Calculated properties

At the PBEsol + non-self-consistent spin-orbit coupling on rescaled r2SCAN geometries level, an unsupported (111) film with a thickness of 1.18 nm, made of molybdenum (space group Im-3m, cubic) (13 atomic layers, 300 K, current along [10-1]) (remark: not checked against measurements) shows a width-normalised Sharvin conductance G_Sh/W of 7.72 G₀/nm, a Sharvin conductance per unit area of 0.509 ×10¹⁵ S/m², a per-area ballistic conductance ratio (G/A)/(G/A)_bulk of 0.417 and a fraction of bulk conductivity at the same constant scattering time of 0.141.
At the r2SCAN level, a Zn atom (neighbours O at 1.86, 1.93 and 1.95 Å; nearest metal Ga at 2.91 Å; 3.51 Å from the defect) at interstitial H (charge +1; as a hydroxyl; nearest metals Ga at 2.4 Å, Ga at 2.5 Å, Ga at 2.5 Å, Ga at 2.7 Å and In at 3.2 Å) in amorphous indium gallium zinc oxide with an atomic ratio of In:Ga:Zn = 1:3:2 (remark: such values missed their lab check; a learned potential made the glass) shows a C_Q (e²qQ/h) of ⁶⁷Zn of 50.0 MHz and a quadrupole asymmetry parameter η of 0.39.
According to rev-vdW-DF2, F in place of one Co atom in the top plane of the ferromagnetic Co(0001) surface (F relaxes off the site) has a Δz of F from the topmost clean-surface atoms (positive outward) of 1.39 Å, an off-site displacement of F of 2.07 Å, a r(F–nearest Co) of 1.95 Å, a Bader net atomic charge Q(F) of -0.66 e, a change in the slab's magnetic moment of -0.9 μB and a largest host-lattice atomic displacement u_max of 0.07 Å.
At the a collision-limit estimate on ωB97M(2)//PBE0-D3(BJ) level, the gas-phase reaction Te(vinyl)2 → Te(vinyl) + vinyl (remark: not checked against measurements) shows an upper bound on log10(k∞/s⁻¹) at 200 °C of -10.2, an upper bound on log10(k∞/s⁻¹) at 300 °C of -5.2 and an upper bound on log10(k∞/s⁻¹) at 400 °C of -1.6.
According to PBEsol + Boltzmann transport with a constant mean free path, magnesium osmium boride (MgOs3B4) (space group Cmcm, orthorhombic) (r2SCAN structure, axes a < c < b) (remark: not checked against measurements) has an orbital contribution to the transverse MR ratio (3-axis avg., B·λ = 100 T·nm) of 0.78 %, an orbital contribution to the transverse MR ratio (3-axis avg., B·λ = 1000 T·nm) of 34 %, a three-axis-averaged longitudinal orbital magnetoresistance at Bλ = 100 T·nm of 0.28 % and a three-axis-averaged longitudinal orbital magnetoresistance at Bλ = 1000 T·nm of 7.7 %.
At the LAK on r2SCAN geometries level, an O atom (bonded to 1 In and 2 Ga; to 3 Ga without the defect; 3.50 Å from the defect) at an O vacancy (charge 0; the missing O was bonded to 3 Ga; nearest metals Ga at 1.7 Å, Ga at 1.9 Å, Ga at 2.4 Å, Ga at 2.8 Å and Zn at 3.3 Å) in amorphous InGaZnO4 (cooled at 3 K/ps) (remark: such values missed their lab check; a learned potential made the glass) shows a ¹⁷O quadrupolar coupling constant C_Q of 4.26 MHz.
At the HSE06 level, hexagonal niobium diboride (remark: not checked against measurements) shows a ρ₀λ product along a (constant mean free path approximation) of 6.07 ×10⁻¹⁶ Ω m², a (ρ₀λ)_c, constant mean free path of 5.94 ×10⁻¹⁶ Ω m² and a product of bulk resistivity and electron mean free path, averaged over current directions, with constant mean free path of 6.03 ×10⁻¹⁶ Ω m².
At the PBEsol level, polar orthorhombic (Pca21) ZrO2 with Y on 6.25% of the cation sites and compensating vacancies on 1.56% of the O sites ((001) film at +1% biaxial strain, one quasi-random Zr30Y2O63 cell, single domain, axis 1 the long one and 3 along the polarization as counted from fluorite) (remark: not checked against measurements) shows an elastic modulus C44 of 74 GPa, an elastic modulus C55 of 66 GPa and an elastic modulus C66 of 97 GPa.
According to HSE06-D3(BJ)//r2SCAN+rVV10, the reaction Mo(MeCp)(CO)2(NO) → Mo(MeCp)(CO)(NO)* + CO (Mo(MeCp)(CO)2(NO) = dicarbonyl(methylcyclopentadienyl)(nitrosyl)molybdenum) at a full inhibitor layer of acetylacetone (enol) (bound by Hacac + NH2* → C5H7O2* + NH3; 3.4 per nm²), less one molecule per cell, on amorphous Si3N4 with 4.3×10¹⁴ cm⁻² NH2 and 4.3×10¹⁴ cm⁻² NH (1.16 nm² cell) (remark: not checked against measurements; its edge-sharing tetrahedra may be unusually reactive; one patch of a glass that a learned potential made; the slab has a lower form) has an energy change of reaction from isolated reactants to adsorbed products of 1.13 eV and a ΔE, separated reactants → separated products of 1.35 eV.
At the LAK + Landauer transport level, the Si-terminated fluorite CoSi2(111) / MnP-type NiSi(010) junction (listed from the bottom up, matched at 9:4 surface cells, strained by up to 2.3%, each crystal's close-packed rows turned from the last one's by 14°) (remark: the same calculation in r2SCAN missed its lab check on sharp joins of pure metals; an idealized interface) shows a specific resistance of 2.35 fΩ m², an average reflected fraction of electrons incident from the lower CoSi2 crystal of 68.1 %, a mean electron reflection probability, upper NiSi side of 53.0 % and a ballistic Landauer conductance per unit area of 0.2572 ×10¹⁵ S/m².
At the HISS level, interstitial O near the SiO2/Si(110) interface (0.3 Å into the Si from interface 1, bonded to 3 Si at charge +2, bonded to 2 Si at charge 0) (remark: one site in one model; a metastable level in HSE06; its depth differs with its charge; the same calculation in HSE06 missed its lab check) shows an E_t − E_v (+2/+1), Si of 0.24 eV.
At the PBEsol level, Sb on Si's site next to a vacancy of Si in 4H-SiC (space group P63mc) (in the lowest form on its migration path) (remark: a rival form or path lies close; the supercell may bias an open shell's anisotropy; not checked against measurements) shows a minimum principal component of the elastic dipole tensor, charge state -2, Fermi level at the valence band maximum (positive for expansion) of 6.6 eV, an elastic dipole P_mid (intermediate eigenvalue, positive for outward expansion of the crystal), charge -2, E_F = VBM of 15.1 eV and a highest elastic dipole principal value for the defect with charge -2, Fermi level at the top of the valence band (expansion positive) of 24.3 eV.
As measured, NiAl (CsCl structure (B2), Pm-3m) has a work function of 4.81 eV ((110) face, photoemission low-energy cutoff). At the RPBE on rescaled PBEsol geometries level, the (201) surface of NiAl (space group Pm-3m) (unreconstructed, vicinal to Al-ended (100), lowest-energy edge termination in PBEsol at midway chemical potentials, whose least coordinated atom is Al with 8 neighbours, with 0.5 fewer Al atoms per period than the crystal and its terraces would have) (remark: not checked against measurements) shows a WF of 4.23 eV.
At the ωB97X-D3(BJ) level, gaseous AlMe2(SiCl3) (name: dimethyl(trichlorosilyl)aluminium) shows an energy of zero-point vibrations of 2.111 eV.
At the a collision-limit estimate on ωB97M-V//PBE0-D3(BJ) level, the gas-phase reaction PCl2(SH) → PCl2 + SH (remark: not checked against measurements) shows an upper bound on log10(k∞/s⁻¹) at 200 °C of -11.5, an upper bound on log10(k∞/s⁻¹) at 300 °C of -6.5 and an upper bound on log10(k∞/s⁻¹) at 400 °C of -3.0.
At the ωB97M-V/SMD//B3LYP-D4 level, Si–O bond cleavage in Si(OH)F2-OSiH3 (a cluster model of SiO2) by HCl in aqueous solution (3 further explicit waters, etchant at 1 mol/L, its parts already together, associative path) (remark: this method missed its lab check) shows an electronic energy of the pre-reaction complex with respect to the separated reactants of -36.4 kJ mol⁻¹, an electronic energy of transition state 1 (silicon–chlorine bond formation) referenced to the infinitely separated reactants of -11.0 kJ mol⁻¹, an E_elec rel. to isolated reactants (INT, adduct) of -11.5 kJ mol⁻¹, an electronic energy ΔE_el of the second TS (H transfer with rupture of the Si–O bond) referenced to the infinitely separated reactants of 30.2 kJ mol⁻¹ and an electronic energy change from the isolated reactants to the product complex of 1.1 kJ mol⁻¹.
At the r2SCAN + T-matrix and Boltzmann transport level, a Zn(i) center in c-elemental silicon (neutral, 1e20 defects/cm³, 300 K, relaxation-time approximation) (remark: this method missed its lab check) shows a ν at 50% cumulative κ_L of 1.5 THz and a phonon MFP at 50% thermal conductivity accumulation of 1400 nm.
At the PBEsol with spin–orbit coupling + Landauer transport level, the Σ51 (1 1 10)[1-10] symmetric tilt grain boundary in bcc W (remark: the same calculation in r2SCAN missed its lab check) shows a specific resistance of 1.09 fΩ m², a R̄ of 47.0 % and a ballistic Landauer conductance per unit area of 0.4316 ×10¹⁵ S/m².
According to r2SCAN, F (interstitial) at the CSL interface between WSi2(110) (tetragonal) and TaN(0001) (WC prototype, Ta-terminated) (one solute atom per 0.71 nm², matched at 4:9 surface cells, rotated by 0.2°, TaN strained by 3.1% and 2.3%) (remark: not checked against measurements; an idealized interface, with no sites tried inside the TaN) has a segregation energy at the most stable site, relative to an interstitial site in bulk WSi2 (negative = favourable) of -4.55 eV.
According to rev-vdW-DF2//r2SCAN+rVV10, tricarbonyl(cycloheptatriene)molybdenum adsorbed on a full inhibitor layer of bis(dimethylamino)dimethylsilane (bound by SiMe2(NMe2)2 + H* → SiC4H12N* + C2H7N; 2.1 per nm²) on amorphous SiO2 with 4.1 OH per nm² (1.45 nm² cell) (remark: not checked against measurements; one patch of a glass that a learned potential made; the slab has a lower form) has an energy change on adsorption of the intact molecule (negative if bound) of -0.78 eV.
According to rev-vdW-DF2, CH2CO(a) → CH2(a) + CO(a) on the iridium (211) surface (remark: this method missed its lab check; the saddle is mainly another motion than the bond's breaking) has a barrier height from the adsorbed reactant to the transition state of 0.03 eV and a transition-state energy referenced to the vapour-phase reactant of -2.18 eV.
At the r2SCAN+rVV10 level, the etch step *ZnF2 + *O + HF(g) + H2O(g) → *ZnF2-F + *O-H + H2O(g) (HF splitting its H-F bond over ZnF2 and O, with H2O as the proton's relay) on fluorinated wurtzite ZnO(0001), with 5.6 bridging F per nm² (1.08 nm² cell) (remark: not checked against measurements; a higher saddle may lie on the way; the barrier may be largely the molecule's release from another site; the polar slab has an unscreened field) shows a ΔE‡ relative to the adsorbed state of 1.19 eV and an E_TS relative to the separated reactants of -0.99 eV.
According to ωB97M-V//ωB97X-D3(BJ), gaseous TaO(NH2) (name: amidooxotantalum) (remark: not checked against measurements; spin-contaminated) has a vertical IP of 7.37 eV, an adiabatic ionization energy (AIE) of 7.28 eV, an EA (vertical) of 0.81 eV, an adiabatic electron affinity E_ea of 1.00 eV and a negative-ion vertical detachment energy of 1.27 eV.
According to one-shot HSE06 on r2SCAN+rVV10 orbitals and geometries, a slab model of the monoclinic Hf0.5Zr0.5O2 (-101) surface (P21/c, free-standing, 8 cation layers) (Hf and Zr in alternate planes, with 2 H2O taken up on each face per 35 Å² cell) (remark: not checked against measurements; sensitive to the arrangement of H) has an IP − IP_bare (each from the bulk valence band edge and averaged over both faces) of -0.11 eV.
According to r2SCAN+rVV10, a slab model of the orthorhombic Pca21 ZrO2 (111) surface (free-standing, 5 cation layers) (polar axis c, with 2 H2O taken up on each face and 1 × (H⁺ taken off on the positive face and H⁺ added on the negative face) per 46 Å² cell) (remark: not checked against measurements) has an effective coordination number in cation layer 1, counted from the positively polarized surface of 6.5, an effective coordination number in cation layer 2, counted from the positively polarized surface of 6.7, an effective coordination number in cation layer 3, counted from the positively polarized surface of 6.8, an effective coordination number in cation layer 4, counted from the positively polarized surface of 6.7 and an effective coordination number in cation layer 5, counted from the positively polarized surface of 6.5.
According to optB88-vdW//PBE0-D3(BJ), the gas-phase reaction MoO2(acac)2 → MoO2(CH3C(O)CHC(CH2)O) + Hacac (Hacac: acetylacetone (enol), acac: acetylacetonate) (remark: the same calculation in ωB97M-V missed its lab check on main-group barriers; the saddle lies below the separated products) has an activation enthalpy at 298 K (one step) of 155.3 kJ mol⁻¹.
At the r2SCAN+rVV10 level, titanium-doped Hf0.5Zr0.5O2 in the polar Pca2_1 phase, Ti on 6.25% of cation sites ((111) film at +2% biaxial strain, one quasi-random Hf15Zr15Ti2O64 cell, uniform polarization reversal with the polar and spacer layers swapping roles) (remark: not checked against measurements) shows a total energy change on polarization reversal with the dopant configuration frozen of 0.1 meV per formula unit, a c-axis spontaneous polarization, half the polarization change on switching of 44.6 μC/cm2 and an out-of-plane spontaneous polarization of 25.5 μC/cm2.
At the r2SCAN+rVV10 level, titanium-doped HfO2 in the polar Pca2_1 phase, Ti on 12.5% of cation sites ((001) film at -2% biaxial strain, one quasi-random Hf28Ti4O64 cell) shows a ρ of 10.192 g/cc and an ω_eff of the polar phonons of 319 cm^-1.
At the r2SCAN level, a nearest-neighbor O(N)–O(N) pair in disilicon dinitride oxide (space group Cmc21, orthorhombic) (charge -2) (remark: such values missed their lab check) shows a defect-induced change in the 1s binding energy of one nitrogen atom 3.4 Å from the center of the defect (initial-state model, relative to the perfect crystal) of -1.78 eV, a defect-induced change in the 1s binding energy of one oxygen atom 3.8 Å from the center of the defect (initial-state model, relative to the perfect crystal) of -1.41 eV, a defect-induced change in the 1s binding energy of one oxygen atom 3.9 Å from the center of the defect (initial-state model, relative to the perfect crystal) of -0.97 eV, a defect-induced change in the 1s binding energy of one nitrogen atom 4.0 Å from the center of the defect (initial-state model, relative to the perfect crystal) of -2.01 eV and a defect-induced change in the 1s binding energy of one nitrogen atom 4.1 Å from the center of the defect (initial-state model, relative to the perfect crystal) of -1.35 eV.
According to PBE0-D3(BJ)/SMD//B3LYP-D4, Si–H bond cleavage by H2O in the Si(GeH3)2(OH)–H cluster model of SiGe in aqueous solution (3 further explicit waters, in pure water, associative path) (remark: this method missed its lab check; the change with temperature is unreliable) has a base-10 logarithm of the per-bond Eyring rate (s⁻¹) in neat water at 80 °C of -2.1 and a base-10 logarithm of the per-bond Eyring rate (s⁻¹) in neat water at 160 °C of -0.9.
At the harmonic transition-state theory on r2SCAN+rVV10//rev-vdW-DF2 level, the surface reaction HF(ads) → F(ads) + H(ads) on Al-terminated Al3Ti(110) (remark: the same calculation in rev-vdW-DF2 missed its lab check on barriers) shows a log10 of the forward rate constant in s⁻¹ at 200 °C of 10.9, a log10 of the forward rate constant in s⁻¹ at 300 °C of 11.0, a log10 of the forward rate constant in s⁻¹ at 400 °C of 11.0, a log10(k_rev/s⁻¹) at 300 °C, per site at unit coverages of -0.5 and a common logarithm of the reaction probability per molecule striking the surface from the gas at 300 °C of -0.4.
According to r2SCAN-D4//ωB97X-D3(BJ), the splitting of a free COBr2 molecule into neutral CBr2 and O fragments (remark: not checked against measurements) has a 0 K bond dissociation energy of 7.39 eV.